Q: What does DFT (r2SCAN) give for La₂Ir₃InGa₄ in P4̄m2?
A: The distance between the nearest iridium and gallium atoms is 2.50 angstrom, the distance between the nearest indium and gallium atoms is 2.66 angstrom and the distance between the nearest lanthanum and iridium atoms is 3.23 angstrom.

Q: What does DFT (r2SCAN) give for ScZrNi₂Al₄ in Amm2?
A: The ρλ figure of merit along the worst transport axis is 93.4 ×10⁻¹⁶ Ω m².

Q: What does DFT (r2SCAN) give for LaAu₃Si₂ in C2/m?
A: The modulus of rigidity (G) is 30.0 GPa, the modulus of elasticity in tension is 81.6 GPa, the ν is 0.36, the density is 11 g/cm3, the bulk modulus under hydrostatic loading is 95.7 GPa and the universal elastic anisotropy index is 1.9.

Task: estimate the DFT (r2SCAN) result for Rh₄AgIn₅ in P4/mmm.
Answer: atomic volume 17.1 Å^3/atom

Task: estimate the DFT (r2SCAN) result for RhGaAl₂ in Cmcm.
Answer: reflectance (λ = 450 nm) 51 %, reflectance (λ = 550 nm) 51 %, reflectance (λ = 633 nm) 53 % and reflectance (λ = 650 nm) 53 %

Task: estimate the r2SCAN+rVV10 result for C₂H₁₂Cl₄N₆Zn in P1̄.
Answer: atomic volume 11.6 Å^3/atom
Experimentally, it has a volume of 12.65 Å³/atom (295 K, diffraction).

Q: What does r2SCAN+rVV10 give for Ag₅In₂Cl₁₂ in C2/m?
A: The distance between the nearest indium and chlorine atoms is 2.48 angstrom and the distance between the nearest silver and chlorine atoms is 2.49 angstrom.

Task: estimate the r2SCAN+rVV10 result for plutonium trichloride (PuCl₃) in R3̄.
Answer: ⟨q_Bader⟩(Pu) 2.04 e and ⟨q_Bader⟩(Cl) -0.68 e

Q: What does hybrid DFT (HSE06) give for ZnFeGaO4 in Imma?
A: The calculated smallest valence-to-conduction band separation at the same k-point is 3.05 eV.

Q: What does DFT (r2SCAN) give for Sc₄As₂PS in P2/m?
A: The elastic stiffness C46 is 16.2 GPa.

Task: estimate the DFT (r2SCAN) result for Cd₂OSe in Cmc2₁.
Answer: incompressibility 72 GPa

Task: estimate the r2SCAN+rVV10 result for Cs₈I₄Br₃ in C2/m.
Answer: ⟨q_Bader⟩(Cs) 0.78 e, ⟨q_Bader⟩(I) -0.82 e and ⟨q_Bader⟩(Br) -0.86 e